In the lab, Mg2GeO4 (spinel, Fd-3m) shows an optical gap of 5.1 eV (film, spectroscopic ellipsometry).
Q: What does GGA-PBE give for Mg₂GeO₄ [P3̄m1, No. 164]?
A: The calculated Eg^dir is 3.334 eV.

Q: What does HSE06@PBE give for double perovskite Cs₂KInF₆?
A: The calculated Eg^dir is 7.704 eV.

Experimentally, unstrained TaNO (P21/c) has a smallest direct gap of 2.67 eV (powder, optical).
Task: estimate the GGA-PBEsol result for baddeleyite-type TaNO (+3% uniaxial strain along [100]).
Answer: calculated Eg^dir 2.210 eV

Q: What does HSE06@PBE give for CsAgFCl [P4/mmm, No. 123]?
A: The calculated Eg^dir is 2.799 eV.

Q: What does LAK give for MoWSSe₃ [P3m1, No. 156]?
A: The calculated Eg^dir is 1.683 eV.

Q: What does PBE0@PBE give for Rb₄HCl₃ [P4/mmm, No. 123] (-1.5% biaxial strain in the (100) plane)?
A: The calculated Eg^dir is 5.327 eV.

Q: What does GGA-PBE give for PbSiC₂ [R3m, No. 160] (-1% biaxial strain in the (0001) plane)?
A: The calculated Eg^dir is 0.619 eV.

Task: estimate the HSE result for K₄HgCS [R3m, No. 160] (+1% biaxial strain in the (0001) plane).
Answer: calculated Eg^dir 0.987 eV

Experiment gives Te (P3121) a band gap of 0.33 eV (0 K).
Task: estimate the GGA-PBE result for trigonal Te [P3121] (remark: doubtful: the gap is so narrow that the bands may be crossed or inverted).
Answer: calculated Eg^dir 0.027 eV

In experiments on unstrained Sb2S3 (Pnma), the smallest direct gap is 1.72 eV (single crystal, optical absorption).
Task: estimate the LDA result for Sb₂S₃ [R3̄m, No. 166] (-0.5% biaxial strain in the (0001) plane).
Answer: calculated Eg^dir 0.181 eV

Q: What does HSE06@PBE give for Zn2Al3InSe8 [C2]?
A: The calculated Eg^dir is 2.675 eV.

Task: estimate the PBE+D3 result for Cu₂AlGaS₄ [I4̄, No. 82].
Answer: calculated Eg^dir 1.120 eV

As measured, GeBi4Te7 (P-3m1) has a band gap of 0.17 eV (layered, alternating Bi2Te3 quintuple and GeBi2Te4 septuple layers, PbBi4Te7 type, single crystal, 23 K, ARPES).
Task: estimate the GGA-PBE result for GeBi₄Te₇ [P3̄m1, No. 164].
Answer: calculated Eg^dir 0.438 eV

Q: What does HSE06+D3(BJ) give for BaCaSn₂O₆ [P4/mmm, No. 123]?
A: The calculated Eg^dir is 3.220 eV.

Task: estimate the vdW-DF-C09 result for Ba2CaTi3O9 [P4/mmm].
Answer: calculated Eg^dir 2.018 eV

In the lab, GeO2 (rutile, P42/mnm) shows a band gap of 4.68 eV.
Q: What does HSE06@PBE give for GeO₂ [C222₁, No. 20]?
A: The calculated Eg^dir is 5.380 eV.

Q: What does PBE+D3(BJ) give for InB7N8 [Imm2] (remark: doubtful: the gap is so narrow that the bands may be crossed or inverted)?
A: The calculated Eg^dir is 0.192 eV.

Task: estimate the HSE result for Zn₅Se₄Te [I4̄m2, No. 119].
Answer: calculated Eg^dir 1.951 eV

Q: What does r²SCAN give for YSc₄N₅ [Immm, No. 71]?
A: The calculated Eg^dir is 0.914 eV.

Q: What does HSE06@PBE give for BaPb₂Sn₃O₉ [P4/mmm, No. 123] (+3% biaxial strain in the (001) plane)?
A: The calculated Eg^dir is 2.097 eV.

Q: What does HSE give for MgHgZn2Te4 [P-4m2] (-2.25% uniaxial strain along [100])?
A: The calculated Eg^dir is 1.386 eV.

Q: What does HSE give for MgCdSe₂ [P3m1, No. 156] (+1.5% biaxial strain in the (11-20) plane)?
A: The calculated Eg^dir is 2.126 eV.

Q: What does r²SCANh give for Sb₄GaVO₁₀ [Cm, No. 8]?
A: The calculated Eg^dir is 3.101 eV.

Q: What does HSE03 give for ScTaCl₈ [P2, No. 3]?
A: The calculated Eg^dir is 2.946 eV.

Q: What does LDA give for HfPtS₄ [P2/m, No. 10] (+1.5% biaxial strain in the (100) plane)?
A: The calculated Eg^dir is 0.875 eV.

Task: estimate the GW (G0W0 from PBE) result for cubic ScF₃.
Answer: calculated Eg^dir 11.50 eV

Q: What does PBE0@PBE give for PbAgOF [P4/nmm, No. 129]?
A: The calculated Eg^dir is 2.818 eV.

Task: estimate the GGA-PBEsol result for a two-dimensional structure of GaSe.
Answer: calculated Eg^dir 1.805 eV

Task: estimate the GGA-PBEsol result for KScHf2O6 [Amm2].
Answer: calculated Eg^dir 3.627 eV

Task: estimate the HSE03 result for SnGeSi₄ [P3m1, No. 156].
Answer: calculated Eg^dir 0.751 eV

Task: estimate the GLLB-SC result for YAlO₃ [R3̄c, No. 167].
Answer: calculated Eg^dir 8.604 eV

Q: What does HSE06@PBE give for Rb₂Sn₂Cl₃I₃ [Pmmm, No. 47]?
A: The calculated Eg^dir is 0.657 eV.